{"formula": "CuO4Rh2", "sg": "Fd-3m, #227", "case": "uniaxial strain ε = +1.5% along [110]", "xc": "AM05", "net magnetization [μB per atom]": 0.1}
{"formula": "B2NP", "sg": "R3m, #160", "xc": "PBE", "hole effective mass (harmonic mean over directions) [m₀]": 0.301, "Voigt–Reuss–Hill shear modulus [GPa]": 183.0, "Hill-averaged Young's modulus [GPa]": 426.9, "C11 [GPa]": 425.3, "C12 [GPa]": 99.34}
{"formula": "Sr2ZrTiO6", "sg": "Pmm2", "xc": "PBE", "effective mass of electrons [m₀]": 0.81}
{"formula": "N2S2Y2Zr", "sg": "P-6m2, #187", "xc": "PBE", "E_f [eV per atom]": -1.5}
{"formula": "ordered Sn0.25Ge0.75O2", "sg": "Cmmm, #65", "xc": "WC", "hole effective mass (harmonic mean over directions) [m₀]": 1.404}
{"formula": "Ca2In2O5", "sg": "Ima2, #46", "xc": "PBEsol+D3(BJ)", "remark": "doubtful", "hole effective mass (harmonic mean over directions) [m₀]": 0.911}
{"formula": "AuCs2I6Sb", "sg": "P4/mmm, #123", "xc": "MACE-MPA-0 (machine-learned potential)", "E_f [eV per atom]": -0.9}
{"formula": "AgBiO2", "sg": "C2/m, #12", "case": "uniaxial strain ε = -1.2% along [001]", "xc": "PBEsol", "longest Ag bond length in the first coordination shell [Å]": 2.041, "mean ε_trans [%]": 0.366}
{"formula": "Al2As3Ga", "sg": "P3m1, #156", "xc": "GFN1-xTB (tight binding)", "Voigt–Reuss–Hill shear modulus [GPa]": 28.54, "Hill-averaged Young's modulus [GPa]": 74.44, "Poisson's ratio (Voigt–Reuss–Hill average)": 0.304, "estimated Vickers hardness (empirical correlation) [GPa]": 4.309, "aggregate compressional wave velocity VP [km/s]": 4.857, "S-wave velocity of the polycrystalline material [km/s]": 2.577}
{"formula": "BaHfMgO6Ti", "sg": "F-43m, #216", "xc": "PBEsol", "softest optical mode frequency at q = 0 (negative if unstable) [cm⁻¹]": -244.9}
{"formula": "BiCu6In", "sg": "Pmm2, #25", "xc": "PBE", "atomic volume [A^3/atom]": 16}
{"formula": "Cs2I6LiSb", "sg": "Fm-3m, #225", "xc": "LDA", "atomic volume [A^3/atom]": 38}
{"formula": "Cu2O6SnTi", "sg": "R3, #146", "xc": "SevenNet-0 (machine-learned potential)", "E_f [eV per atom]": -1.5}
{"formula": "ordered Cd0.5Mg0.5Te", "sg": "P-4m2, #115", "xc": "PBE", "theoretical Eg [eV]": 1.4}
{"formula": "GeO6Si2", "sg": "C2, #5", "xc": "CHGNet 0.3.0+D3(BJ) (machine-learned potential)", "atomic volume [A^3/atom]": 13}
{"formula": "Ge3Si", "sg": "R3m", "xc": "PBE", "atomic volume [A^3/atom]": 23}
{"formula": "CsCdF2I", "sg": "Pmmm", "case": "-0.5% biaxial strain in the (001) plane", "xc": "PBE0@PBE", "theoretical direct band gap [eV]": 4.011}
{"formula": "Bi2La", "sg": "Cmce, #64", "xc": "PW91", "theoretical Eg [eV]": 0.0}
{"formula": "FeGe2", "sg": "Fmmm, #69", "case": "at p = 20 GPa", "xc": "r2SCAN+rVV10", "net magnetization [μB per atom]": 0.0}
{"formula": "In2MnSnTe4", "sg": "I-42m", "case": "+1.6% biaxial strain in the (001) plane", "xc": "PBEsol", "unit cell dimension a [Å]": 8.407, "c-axis length [Å]": 6.727, "D_calc [g/cm3]": 6.383, "⟨dNN⟩ [Å]": 2.884, "minimum first-shell coordination distance d_min of Mn [Å]": 2.707, "longest Mn bond length in the first coordination shell [Å]": 2.707}
{"formula": "orthorhombic PdSi", "xc": "WC", "electronic DOS in a window of about ±0.4 eV centered on the Fermi energy [states/eV per atom]": 0.280}
{"formula": "ordered Al0.5Ga0.5Sb", "sg": "P-4m2, #115", "xc": "r2SCAN+D4", "remark": "without LO-TO splitting", "highest-frequency Γ mode without LO–TO splitting [cm⁻¹]": 334}
{"formula": "CdHgSSe", "sg": "P3m1", "xc": "LAK", "atomic volume [A^3/atom]": 29}
{"formula": "h-BN", "case": "-2.4% biaxial strain parallel to (0001)", "xc": "LDA (VWN)", "effective mass of electrons [m₀]": 0.51}
{"formula": "grattarolaite (Fe3O7P)", "xc": "PBE+U", "atomic volume [A^3/atom]": 12, "experimental value": "volume 11.54 Å³/atom (diffraction)"}
{"formula": "ordered In0.75Ga0.25As0.75Sb0.25", "sg": "Amm2, #38", "xc": "PW91", "E_f [eV per atom]": -0.2}
{"formula": "orthorhombic BaO3Ti", "case": "uniaxial strain ε = +0.75% along [001]", "xc": "PET-OMat-S+D3(BJ) (machine-learned potential)", "atomic volume [A^3/atom]": 13, "experimental value": "unstrained BaO3Ti (Amm2): volume 12.87 Å³/atom (diffraction)"}
{"formula": "S5TaV", "sg": "Pmm2, #25", "xc": "PBE+D3(BJ)", "unit cell dimension a [Å]": 4.221, "lattice parameter b [Å]": 4.708, "c-axis length [Å]": 8.384, "D_calc [g/cm3]": 3.909, "⟨dNN⟩ [Å]": 2.237, "minimum first-shell coordination distance d_min of Ta [Å]": 2.342}
{"formula": "Fe9PtNi2", "sg": "P4/mmm", "xc": "MACE-MPA-0 (machine-learned potential)", "bulk modulus [GPa]": 192}
{"formula": "Co3Fe2Mn", "sg": "Pmmm, #47", "xc": "MEAM (force field)", "atomic volume [A^3/atom]": 11}
{"formula": "ordered Sn0.1Si0.4Ge0.5", "sg": "I-4, #82", "case": "uniaxial strain ε = +1.6% along [001]", "xc": "LDA", "atomic volume [A^3/atom]": 22}
{"formula": "δ′-NTi2", "case": "-0.75% biaxial strain parallel to (001)", "xc": "PBE", "atomic volume [A^3/atom]": 13, "experimental value": "unstrained NTi2 (I41/amd): volume 12.58 Å³/atom (diffraction)"}